First-principles data

KTi9SnSb10 (space group #191) was studied in r2SCAN+rVV10, where its net magnetization equals 0.00 Bohr magnetons per atom.
Within r2SCAN+rVV10, HgGa2F6 (space group Fd-3m) is found to have a formation energy per atom of -2.55 eV per atom.
Ta3Ir4Al2Sb3(1 1 1) surface (space group #111) was studied in r2SCAN+rVV10 (remark: may be polar), where its specific surface energy equals 1.98 J/m².
Within r2SCAN+U, KLi8CuCo5Si5O20 (space group Pc) is found to have a ρ_calc of 3.45 g/cm3 and an E_hull (compound itself excluded from the hull) of 36 meV per atom.
Within r²SCAN, Ba3Ir2O9 (space group #164) is found to have a lowest optical phonon frequency at Γ of 82 cm⁻¹.
Within r²SCAN, LiMgAl4V6O16 (space group R-3m) (remark: the magnetic order is undecided) is found to have a net magnetization of 0.00 Bohr magnetons per atom.
BeSiN2 (space group Pmc21) was studied in HSE06, where its calculated direct band gap equals 7.02 eV, its ρ_calc equals 3.28 g/cm3 and its E_hull (compound itself excluded from the hull) equals -137 meV per atom. When BeSiN2 (wurtzite, P63mc) is measured, the density is 3.24 g/cm³ (X-ray density).
Within r²SCAN, Ba4V2O8Te(0001) surface (space group #166) is found to have a specific surface energy of 0.21 J/m².
WSeS (space group R3m) was studied in the study of doping limits (r2SCAN+rVV10, against HSE06's band edges), where its p-type pinning energy relative to the VBM equals -1.52 eV and its n-type doping limit below the CBM equals -0.94 eV.
magnesium sulphide(0 0 1) surface (space group #83) was studied in r²SCAN, where its specific surface energy equals 0.65 J/m².
Within HSE06, SrSi6N8 (space group #44) is found to have a calculated energy gap of 4.45 eV. Experiment gives it a band gap of 3.6 eV (powder, diffuse reflectance edge).
Within r2SCAN+rVV10, the (10-12) surface of WB2S4 (space group P-6) (remark: may be polar) is found to have a specific surface energy of 1.19 J/m².
Within revTPSS, Sc4ZrN4 (space group #12) is found to have a formation energy per atom of -1.84 eV per atom.
wulfenite (PbMoO4) (space group I41/a) was studied in r2SCAN+rVV10, where its bulk modulus K equals 80 GPa. Experimentally, it has a bulk modulus of 70.8 GPa (wulfenite, single crystal, 298 K, adiabatic).
Within r2SCAN+rVV10, Sr12Ca4BiAs3Te10 (space group #6) is found to have a ρ_calc of 4.55 g/cm3, an E_hull (compound itself excluded from the hull) of 40 meV per atom and an E_coh per atom of 4.06 eV per atom.
chalcopyrite magnesium silicon arsenide (space group #122) was studied in the study of doping limits (r2SCAN, against HSE06's band edges), where its p-type pinning energy relative to the VBM equals 0.04 eV, its n-type doping limit below the CBM equals 0.07 eV and its minimum of the electron and hole doping limits equals 0.04 eV.
Within r²SCAN, CsHf2V3O12 (space group P213) is found to have a net magnetization of 0.00 Bohr magnetons per atom.
RhPd3ZnIn3 (space group #129) was studied in RPBE, where its RPBE adsorption energy of H equals -0.35 eV.
Within r²SCAN, CsTi2Ru4As2 (space group #139) is found to have a shear modulus of elasticity of 42 GPa and a Young's modulus of 102 GPa.
Cu3Ti2TaO8 (space group C2/m) was studied in r²SCAN, where its net magnetization equals 0.00 Bohr magnetons per atom.
Within RPBE, MgAl2SiN4(0 1 0) surface (space group #7) is found to have a RPBE adsorption energy of C of 4.72 eV.
Ag2GeBr4 (space group #8) was studied in HSE06, where its HSE06 hole complexity factor equals 1.1, its smallest principal hole effective mass (HSE06) equals 0.22 m₀, its mh* in the heaviest direction (HSE06) equals 0.79 m₀, its minimum same-k energy spacing between the topmost valence band and the next near the valence band maximum in HSE06 equals 0.46 eV, its assured hole Fermi surface complexity factor (HSE06) equals 1.1 and its assured hole density-of-states effective mass (HSE06) equals 0.33 m₀.
Within an optimally tuned hybrid (PBE-based), Bi2SiO5 (space group Cmc21) is found to have a tuned fraction of short-range exact exchange of 28.7 % and a position variance ⟨r²⟩ − ⟨r⟩² of the tuning Wannier function of 1.03 Å².
Within r²SCAN, Zn2Hf5N4 (space group #194) is found to have a formation energy per atom of -1.39 eV per atom.